First-principles data

[r2SCAN] TlOCN (Ima2): calculated density = 5.77 g/cm^3, energy above the lowest-energy combination of other phases = 89 meV per atom, cohesive energy per atom = 4.85 eV per atom
[HSE06] YB3O6 (Pbcn): computed lowest direct bandgap = 7.11 eV, computed band gap with SOC = 7.08 eV, calculated density = 3.70 g/cm^3, energy above the lowest-energy combination of other phases = 2 meV per atom
[r2SCAN] K10Ge(PO4)4 (P1): calculated density = 2.67 g/cm^3, energy above the lowest-energy combination of other phases = 14 meV per atom, cohesive energy per atom = 4.64 eV per atom
[r2SCAN] HfSnO4 (Cmmm), H_i (remark: may include the filling of a band): E_b of one added H atom = -1.48 eV
[r2SCAN] Cu2CdGeSe2S2(100) (C2): surface energy = 0.34 J/m2
[r2SCAN] ScPtCd (Cmcm): shear modulus G = 38 GPa, E = 103 GPa
[r2SCAN] GdB3O6 (P-1): ΔH_f = -2.90 eV per atom
[G0W0 with spin-orbit coupling] defect chalcopyrite CdAl2S4: computed band gap = 4.66 eV [observed: optical gap = 3.94 eV (assuming a direct transition, at 85 K, from optical transmittance and reflectance, on a single crystal)]
[r2SCAN+rVV10] ZrI2 (P6_3/mmc): shear modulus G = 20 GPa, E = 50 GPa
[r2SCAN] ZrOsTe (F-43m): ΔH_f = -0.55 eV per atom
[r2SCAN+rVV10] SrZnI4 (Pnma): ΔH_f = -1.26 eV per atom
[HSE06] Ba4Sr4PbFe4Hf2O16Br6 (Pmna) (remark: or more, without spin-orbit coupling): m_h* in the heaviest direction (HSE06) = 50 m0
[evGW0] ZnHfN2 (P3m1): computed band gap = 3.52 eV
[rev-vdW-DF2] NF3 (P-3): net spin moment = 0.00 μB/atom
[r2SCAN] Ti2NbB6 (P6/mmm): shear modulus G = 252 GPa, E = 577 GPa
[r2SCAN] ZnMn2WN4 (Pmn2_1): bulk modulus = 139 GPa
[r2SCAN] Y4Co3Ga16 (P4/mmm), (203) surface, no spin: surface energy = 1.37 J/m2
[r2SCAN+rVV10] MgSi2P2Cl2 (R3m): shear modulus G = 22 GPa, E = 54 GPa
[r2SCAN] K2SnSi3O9·H2O(011) (P2_1/c): E_vac − E_VBM = 5.37 eV
[r2SCANh] MgZn2Al3Sb3Te3 (P2_1): net spin moment = 0.00 μB/atom
[PBEsol] Re3Ni (Pm-3m): shear modulus G = 170 GPa, E = 440 GPa
[r2SCAN] BaO3 (Aea2): calculated density = 4.59 g/cm^3, energy above the lowest-energy combination of other phases = 103 meV per atom, cohesive energy per atom = 4.11 eV per atom
[r2SCAN+rVV10] KMgHF2 (P-3m1): bulk modulus = 62 GPa
[Boltzmann equation in r2SCAN+U] Ba2TiO4 (P21/c), temperature: 300: directionally averaged κ_L at 300 K (BTE, r2SCAN+U) = 1.24 W/m·K, r2SCAN+U BTE phonon thermal conductivity κ_ph in the direction of poorest heat conduction at 300 K = 1.08 W/m·K, κ_L,max/κ_L,min at 300 K from the r²SCAN+U phonon BTE = 1.41, r2SCAN+U average phonon linewidth-to-frequency ratio at 300 K = 5.0 %, relative coherence contribution to the lattice thermal conductivity at 300 K (r2SCAN+U) = 30 %